Simulation summary

Calculations on a (11-20)-oriented CdZnTe2 surface (space group R3m) (t_film = 9.0 Å) with HSE06@PBE yield a calculated band gap of 2.20 eV.

Calculations on NiO (space group Fm-3m) with GGA-PBEsol (remark: doubtful: the k-mesh, or the interpolation on it, may be too coarse) yield a net magnetization of 0.34 Bohr magnetons per atom.

Calculations on the point defect H_F (next to 2 Hf and 1 Ti) in HfTiN2F2 (space group Pm) (substituted fraction x = 1/8) with GGA-PBEsol yield a lattice parameter a of 4.761 Å, a unit-cell parameter b of 3.206 Å, a cell parameter along the c axis of 4.854 Å, an average bond length at the dopant site (3 nearest neighbors) of 2.215 Å and a relative change in volume per atom of -0.441 %.

Calculations on the point defect Vac_Cd[0] in CdZnO2 (space group P3m1) (36-atom simulation cell) with GGA-PBE yield an average nearest-neighbor outward relaxation at the defect site of 0.072 Å and a maximum displacement of a host atom from its unrelaxed position of 0.278 Å.

With HSE06@PBE, we obtain for a two-dimensional structure of 3R-MoSe2 (layer number N = 1) (remark: doubtful: the step to a band edge, which was taken from another method's bands, may not hold here) an EA of 3.35 eV.

With MACE-MPA-0 (machine-learned potential), we obtain for IrNiSi2 (space group Pmn21) a lowest Γ-point phonon frequency excluding acoustic modes (imaginary reported as negative) of 90.10 cm^-1.

Calculations on Hf3Zr2TiC3N3 (space group P31m) with PET-OMAD-S (machine-learned potential) yield a Voigt–Reuss–Hill shear modulus of 136.6 GPa, a VRH-averaged elastic modulus E of 340.0 GPa, a Γ-point frequency of the computational cell's topmost phonon branch of 709.4 cm^-1 and an energy of mixing ΔE_mix (reference states: HfZrCN and HfTiCN, both in space group P3m1) of 11.41 meV atom⁻¹.

Calculations on Li8SeS3 (space group Pm-3m) with GGA-PBE yield a directional harmonic mean hole mass ⟨1/m_h*⟩⁻¹ of 0.690 m₀, a Voigt–Reuss–Hill shear modulus of 30.86 GPa, a VRH-averaged elastic modulus E of 73.18 GPa, a Γ-point frequency of the computational cell's topmost phonon branch of 498.8 cm^-1, an energy of mixing ΔE_mix (reference states: Li2Se and Li2S, both in space group Fm-3m) of 5.285 meV atom⁻¹ and a ν_H of 0.185.

Calculations on NbSe2 (space group P63/mmc) with r2SCAN meta-GGA yield a density of states N(E) averaged over approximately E_F ± 0.2 eV of 0.844 states/eV per atom.

Calculations on a (11-20)-oriented hcp Pt surface (space group P63/mmc) (t_film = 9.7 Å) with MEAM (force field) yield a specific surface energy of 2.04 J/m2. Experimentally, Pt (Fm-3m) has a mean surface energy of 2.49 J/m² (by extrapolating the liquid's surface tension to 0 K).

Calculations on a (11-20)-oriented MgScAlO4 surface (space group R3m) (t_film = 6.5 Å) with GGA-PBE yield a calculated direct band gap of 3.677 eV.

With HSE06@PBE, we obtain for a (11-20)-oriented Ga2AlN3 surface (space group P3m1) (t_film = 6.3 Å) an IP of 6.70 eV.

Calculations on a (0 0 1)-oriented RhSi surface (space group P21/c) (t_film = 7.7 Å) with RPBE (remark: doubtful: it includes the strain energy of another functional's geometry) yield a specific surface energy of 1.33 J/m2.

With PET-OMAD-S (machine-learned potential), we obtain for the point defect B_C (next to 6 Zr) in Zr3TiC4 (space group Pm-3m) (substituted fraction x = 1/16) a substitution energy E_sub of 1.51 eV.

With GGA-PBEsol, we obtain for a (0 0 1)-oriented BaPtSi surface (space group P213) (t_film = 13.3 Å) a mean nearest-neighbour distance of 2.592 Å, a film thickness t from the outermost nuclear positions of 11.80 Å and a shortest nearest-neighbor distance of 2.301 Å.

With PW91, we obtain for wurtzite ZnO (space group P63mc) a formation enthalpy of -1.51 eV/atom. Measurements on ZnO (P63mc) find a formation enthalpy of -348.28 kJ/mol (zincite, 298 K).